Calculated properties

PBEsol predicts that La5LuO9 [#146] has an E_form of -3.51 eV per atom. r2SCAN predicts that KSnAs [#186] has an E_form of -0.50 eV per atom. PET-MAD-S 1.6 (machine-learned potential) predicts that B2 LaMg [Pm-3m] has an E_form of -0.13 eV per atom. As measured, it has a formation enthalpy of -24.3 kJ/mol (β-brass type, 292 K). r2SCAN gives TiVSi4 [#11] an E_form of -0.39 eV per atom. PET-OMat-S (machine-learned potential) gives Sn2Pd [#139] (remark: doubtful: it includes the strain energy of another functional's geometry) an E_form of -0.29 eV per atom. In the lab, Sn2Pd (I41/acd) shows a formation enthalpy of -150 kJ/mol (at 300 K, by direct drop calorimetry). SevenNet-0 (machine-learned potential) gives CuSbSe2 [#166] an E_form of -0.13 eV per atom. In the lab, CuSbSe2 (Pnma) shows a formation enthalpy of -98.4 kJ/mol (at 298 K, by electromotive force measurements). PBEsol gives Hf3SnO8 [#25] an E_form of -3.04 eV per atom. PBE predicts that ordered TiSi0.5Ge0.5 [#71] has an E_form of -0.48 eV per atom. PBE+D3 predicts that In5GaPBi5 [Pmm2] has an E_form of 0.02 eV per atom. rev-vdW-DF2 predicts that Al2PBr [P-6m2] has an E_form of -0.29 eV per atom. r2SCAN predicts that Sr4Cl5F3 [#215] has an E_form of -3.20 eV per atom. LDA gives Al2O3 [#148] (remark: doubtful: it includes the strain energy of another functional's geometry) an E_form of -3.38 eV per atom. As measured, Al2O3 (phase not stated) has a formation enthalpy of -1676 kJ/mol (298.15 K).